DFT results

crystal & space group & system & observed & method & cell volume per atom [Å³ per atom] \\
\hline
orthorhombic BiCuS$_{2}$ & Amm2 & - & BiCuS2 (Pnma): volume 21.81 Å³/atom (diffraction) & DFT-PBEsol & 19.6 \\
orthorhombic Sn$_{2}$Cu$_{3}$Au$_{3}$ & Amm2 & -4.5% [010] uniaxial strain & - & PET-OMat-S (machine-learned potential) & 17.4 \\
rhombohedral Ti$_{3}$W & R$\bar{3}$m & - & - & PET-OMAD-S (machine-learned potential) & 15.9 \\
monoclinic Hg$_{3}$S$_{2}$Te & C2 & P1-ordered, unlike-pair fraction 27% & - & MACE-MPA-0+D3(BJ) (machine-learned potential) & 26.2 \\
tetragonal perovskite TiBaO$_{3}$ & - & - & volume 12.85 Å³/atom (diffraction) & PET-OMat-S+D3(BJ) (machine-learned potential) & 13.1 \\
InAlSb2 & P-4m2 & -0.75% biaxial strain in the (001) plane & - & DFT-PBE & 33.2 \\
tetragonal ordered Hg$_{0.5}$Zn$_{0.5}$Te & P$\bar{4}$m2 & - & - & DFT-PBE & 33.0 \\
cubic BaZrO3 & Pm-3m & +0.8% biaxial strain in the (110) plane & unstrained BaZrO3 (Pm-3m): volume 14.73 Å³/atom (diffraction) & PW91 & 15.3 \\
Mn7Co & Cmmm & - & - & MACE-MPA-0 (machine-learned potential) & 11.1 \\
cubic Ta$_{2}$LiCsO$_{6}$ & Fm$\bar{3}$m & - & - & MACE-MPA-0 (machine-learned potential) & 13.4 \\
YTaO4 & P-4m2 & at 1.5 GPa & YTaO4 (P2/c) at ambient pressure: volume 12.21 Å³/atom (diffraction) & DFT-PBEsol & 11.2 \\
brannerite-type V$_{2}$CdO$_{6}$ & - & - & volume 12.01 Å³/atom (diffraction) & AM05 & 11.8 \\
tetragonal ReW$_{3}$ & P4/mmm & - & - & DFT-r2SCAN & 15.7 \\
Cu2O & Pn-3m & -0.75% uniaxial strain along [001] & unstrained Cu2O (Pn-3m): volume 12.97 Å³/atom (diffraction) & PBE+D3(BJ) & 12.9 \\
tetragonal Al$_{3}$PAs$_{2}$ & I$\bar{4}$m2 & - & - & GFN1-xTB (tight binding) & 21.5 \\
orthorhombic ordered Zr$_{0.5}$Ti$_{0.5}$O$_{2}$ & Cmmm & -1% isotropic strain within the (001) plane & - & DFT-PBE & 11.7 \\